Computed values

crystal	space group	system	functional	remark	result	experiment
Bi₂TlTe₄	R-3m	-	r²SCAN+rVV10	-	calculated density 7.92 g/cm^3; formation energy with respect to competing phases 56 meV/atom; energy of cohesion 2.73 eV atom⁻¹; DOS at the Fermi level 0.65 per eV per atom	-
Ir2ZnSi	P4/mmm	(101) surface	r2SCAN	-	work function Φ 4.8 eV	-
VHf₂₄Ge₁₅	Imm2	-	r2SCAN	-	net spin moment 0.0 μB/atom	-
Zn₄CdSe₅	R3m	elements: metals	r²SCAN+rVV10	-	formation energy E_f of the most favorable swap defect between two different elements -0.19 eV	-
Mn₃ReNb₂	P6₃/mmc	(11-22) slab	r2SCAN	-	work function Φ 4.1 eV	-
ZrHf₂B₆	P6/mmm	-	r2SCAN	-	formation energy from the elements -1.1 eV atom⁻¹	-
AgReO₄ (silver perrhenate)	I4₁/a	-	HSE06	-	volume per atom 15 Å^3/atom	volume 14.18 Å³/atom (297 K, diffraction)
Sr₃Si₂As₄	C2/c	-	r2SCAN	-	calculated density 4.21 g/cm^3; formation energy with respect to competing phases -55 meV/atom; energy of cohesion 3.92 eV atom⁻¹	-
Co₂₄Fe₇Nb	Pm-3m	-	r2SCAN	-	formation energy from the elements 0.0 eV atom⁻¹	-
Co8Ga	I4/mmm	interstitial Cl	r2SCAN	with the framework broken	E_b of one added Cl atom -4.66 eV	-
LaCu3	P63/mmc	(10-10) surface	the study of adsorption in HSE06+D4 (starting from r²SCAN's structures)	-	hydrogen adsorption energy E_ads at the HSE06-D4 level -0.55 eV	-
Pd₄Se	P-42₁c	(102) slab	the study of adsorption in HSE06+D4 (starting from r²SCAN's structures)	-	oxygen adsorption energy E_ads at the HSE06-D4 level 1.75 eV	-
stannite SnBeCu₂Se₄	-	-	r²SCAN+rVV10	-	calculated energy band gap 0.0 eV	-
TlAs3O8	P-3	-	DD-r²SCANH with spin-orbit coupling	-	DD-r²SCANH E_g(min. direct) − E_g(fundamental) 1.07 eV	-
Zr₂LuN₃	Immm	-	r2SCAN	-	formation energy from the elements -2.0 eV atom⁻¹	-
Zn₇Ca₂	R-3m	(10-11) slab	r2SCAN	-	γ_surf 1.0 J m⁻²	-